Compound & Space group & System & Functional & Result & experiment \\
\hline
Th2CoAuPb2 & I-42d & - & r2SCAN meta-GGA & magnetic moment 0.0 μB/atom & - \\
Cu6CrO8 & Fm-3m & - & r2SCAN+U & density 5.11 g/cm³; energy above competing phases 90 meV/atom & - \\
AsCoFeO5 & C2/c, no. 15 & - & r2SCAN+U & density 4.72 g/cm³; energy above competing phases 5 meV/atom & - \\
Be2N2OSi & P6_3mc, no. 186 & - & r2SCAN meta-GGA & formation energy -1.9 eV/atom & - \\
AsFeNY & Cmcm, no. 63 & - & r2SCAN meta-GGA & volume 16 Å³/atom & - \\
antimony telluroiodide & C2/m, no. 12 & - & GGA-PBE & volume 40 Å³/atom & volume 34.63 Å³/atom (diffraction) \\
FeLi10MnN4 & P6/mmm, no. 191 & - & r2SCAN meta-GGA & theoretical band gap 0.0 eV & - \\
Nb4OsSi2Ta & I4/mcm, no. 140 & - & GGA-PBE & volume 17 Å³/atom & - \\
CGd3NO & P3m1, no. 156 & - & r2SCAN meta-GGA & density 8.97 g/cm³; cohesive energy 6.33 eV/atom; states at Fermi level 0.092 per eV per atom & - \\
zinc-blende AlP & F-43m & - & r2SCANh & theoretical band gap 2.4 eV & band gap 2.5 eV (sphalerite, 298 K) \\
LiS2Sn & P-3m1, no. 164 & - & GGA-PBEsol & magnetic moment 0.0 μB/atom & - \\
aluminum hydride & Fd-3m, no. 227 & - & r2SCAN meta-GGA & magnetic moment 0.0 μB/atom & - \\
RaBaBr4 & P21/m & - & r2SCAN+rVV10 & magnetic moment 0.0 μB/atom & - \\
Ag2BiLaTe4 & P2/m, no. 10 & - & HSE06 hybrid DFT & theoretical least direct gap 0.80 eV & - \\
CaGeSe2 & R-3m, no. 166 & - & r2SCAN, harmonic & lowest optical phonon at Γ (negative if imaginary) by r2SCAN 1 cm⁻¹; highest phonon at Γ without the LO shift by r2SCAN 220 cm⁻¹; lowest phonon among the waves that double the cell (negative if imaginary) by r2SCAN -23 cm⁻¹; most imaginary phonon (negative, or 0 if there is none) by r2SCAN -39 cm⁻¹; top of the phonon spectrum by r2SCAN 256 cm⁻¹ & - \\
AcHBr2 & P63/mmc & - & HSE06 hybrid DFT & theoretical least direct gap 5.31 eV & - \\
sodium ferrate(V) & I-42m, no. 121 & double counting: following, kelvin: 600 & PBEsol+DMFT at 600 K, paramagnetic & paramagnet's largest lasting local moment along one axis by DMFT 2.8 μB; largest instantaneous local moment along one axis by DMFT 3.04 μB & - \\
magnesium manganese silicate & Pc, no. 7 & - & GGA-PBE & formation energy -2.3 eV/atom & - \\
Ba2BiNbO6 & I4/m, no. 87 & - & r2SCAN meta-GGA & theoretical band gap 2.5 eV & Ba2BiNbO6 (double perovskite, R-3): band gap 2.8 eV (film, 300 K, UV-vis-NIR absorption) \\
Be2La & P6/mmm, no. 191 & - & GGA-PBE & formation energy 0.2 eV/atom & - \\
Ba2NbNiO6 & Fm-3m, no. 225 & - & r2SCAN+U & theoretical band gap 0.0 eV & - \\
CuGaMn2 & P4/nmm, no. 129 & - & r2SCAN+rVV10 & largest atomic moment 3.67 μB; magnetisation 0.02 T; size of the spin polarisation at Fermi level 1 %; lead of parallel spins over the best other order -96 meV per magnetic atom & - \\
Be3C4N8Rb2 & C2, no. 5 & - & HSE06 hybrid DFT & theoretical least direct gap 5.19 eV & - \\
I10SnTl6 & P-31c, no. 163 & - & r2SCAN meta-GGA & density 6.47 g/cm³; energy above competing phases 12 meV/atom; cohesive energy 2.32 eV/atom & - \\